revPBE+D3(BJ) gives a sheet of SnSSe a calculated lowest direct bandgap of 1.192 eV.
HSE06 hybrid DFT predicts that CaPbTi₂O₆ [Pmm2, No. 25] has a calculated lowest direct bandgap of 4.115 eV.
HSE06@PBE gives In₅AlP₃As₃ [P3m1, No. 156] (under +5.4% shear between [11-20] and [1-100]) a calculated lowest direct bandgap of 0.782 eV.
PBEsol+U predicts that Li2HfWO6 [R3] has a calculated lowest direct bandgap of 3.023 eV.
HSE06@PBE gives CuPt-ordered Ga₀.₅Al₀.₅As a calculated lowest direct bandgap of 1.614 eV.
PBE+D3(BJ) predicts that Ba₂PbSnF₈ [P4mm, No. 99] has a calculated lowest direct bandgap of 3.440 eV.
HSE06@PBE gives BiNbO4 [Cmmm] a calculated lowest direct bandgap of 2.724 eV. In experiments on BiNbO4 (P-1), the optical gap is 3.36 eV (at an unstated temperature, by diffuse reflectance, on a polycrystal).
mBJ gives YLaTaNbO₈ [P2, No. 3] a calculated lowest direct bandgap of 4.406 eV.
DFT-LDA gives ordered In₀.₅Ga₀.₅S [P-6m2, No. 187] a calculated lowest direct bandgap of 0.736 eV.
GW (G0W0@PBEsol) gives ordered Ge₀.₃₇₅Si₀.₆₂₅ [Cmm2, No. 35] a calculated lowest direct bandgap of 0.743 eV.
r2SCAN meta-GGA gives Sc2TiSiO7 [Cm] (-3.6% biaxial strain in the (001) plane) a calculated lowest direct bandgap of 4.519 eV.
HSE06@PBE predicts that ordered Ge₀.₈₁₂₅Si₀.₁₈₇₅ [Cm, No. 8] has a calculated lowest direct bandgap of 0.698 eV.
GFN1-xTB (tight binding) gives ordered Sn₀.₁₂₅Si₀.₃₇₅Ge₀.₅ [I-42m, No. 121] (remark: doubtful: the gap is so narrow that the bands may be crossed or inverted) a calculated lowest direct bandgap of 0.526 eV.
HSE06 hybrid DFT predicts that 1T-platinum disulfide (at the lattice parameters of PtSe₂) has a calculated lowest direct bandgap of 1.124 eV.
DFT (PBEsol) gives Y₃AlO₆ [R3, No. 146] a calculated lowest direct bandgap of 4.663 eV.
GFN1-xTB (tight binding) predicts that ordered W₀.₇₅Mo₀.₂₅S₂ [Pmm2, No. 25] ((010)-plane biaxial strain: -0.5%) has a calculated lowest direct bandgap of 1.664 eV. As measured, W0.75Mo0.25S2 (alloy, P63/mmc) has an optical gap of 1.9 eV (1 layer, reflectance contrast at room temperature).
optB88-vdW gives ordered In₀.₂₅Sc₀.₇₅N [P4/mmm, No. 123] (at the lattice parameters of YSc₃N₄) a calculated lowest direct bandgap of 0.472 eV.
DFT-LDA gives HfZr3O8 [P-4m2] a calculated lowest direct bandgap of 4.097 eV.
HSE06@PBE predicts that ordered InP₀.₅As₀.₅ [P-4m2, No. 115] has a calculated lowest direct bandgap of 0.924 eV.
HSE06 hybrid DFT predicts that RbCaHfNbO6 [F-43m] (on the lattice of KCaHfNbO6) has a calculated lowest direct bandgap of 3.910 eV.
WC gives an ultrathin sheet of MoSSe (uniaxially strained by +2.4% along a shortest lattice vector) a calculated lowest direct bandgap of 1.492 eV.
DFT (PBEsol) predicts that SrCaTi2O6 [I-42m] (-3.6% biaxial strain in the (001) plane) has a calculated lowest direct bandgap of 2.412 eV.
HSE06 hybrid DFT gives Mn₂HfTiO₆ [R3, No. 146] a calculated lowest direct bandgap of 3.649 eV and a largest single-site spin moment (m_max) of 4.572 μB.
GLLB-SC gives orthorhombic barium titanate ((010)-plane biaxial strain: +0.75%) a calculated lowest direct bandgap of 4.348 eV. When unstrained BaTiO3 (tetragonal, P4mm) is measured, the smallest direct gap is 3.13 eV (single crystal, 298 K, from k^2 extrapolation, optical absorption edge).
DFT (PBEsol) predicts that spinel zinc thioaluminate has a calculated lowest direct bandgap of 2.389 eV.
GW (G0W0@LDA) gives ScAlN2 [P4/mmm] a calculated lowest direct bandgap of 1.815 eV.
DFT (PBE) predicts that rock-salt calcium selenide has a calculated lowest direct bandgap of 3.015 eV. When it is measured, the smallest direct gap is 4.9 eV.
HSE06@PBE predicts that HfSnO4 [R-3m] has a calculated lowest direct bandgap of 4.517 eV.
PBE0@PBE predicts that ordered Ge₀.₅Si₀.₅O₂ [Cmmm, No. 65] ((001)-plane biaxial strain: +3%) has a calculated lowest direct bandgap of 5.429 eV.
DFT (PBEsol) predicts that In₂TlScBr₆ [Fm-3m, No. 225] (at p = 8 GPa) has a calculated lowest direct bandgap of 1.061 eV.
HSE06@PBE predicts that Bi₂Se₃ (bismuth selenide) [Pnma, No. 62] ((100)-plane biaxial strain: +2%) has a calculated lowest direct bandgap of 1.377 eV. Experimentally, unstrained Bi2Se3 (rhombohedral, R-3m) has a band gap of 0.3 eV (single crystal).
rev-vdW-DF2 gives ordered GeS₀.₂₅Se₀.₇₅ [Pmm2, No. 25] a calculated lowest direct bandgap of 0.691 eV.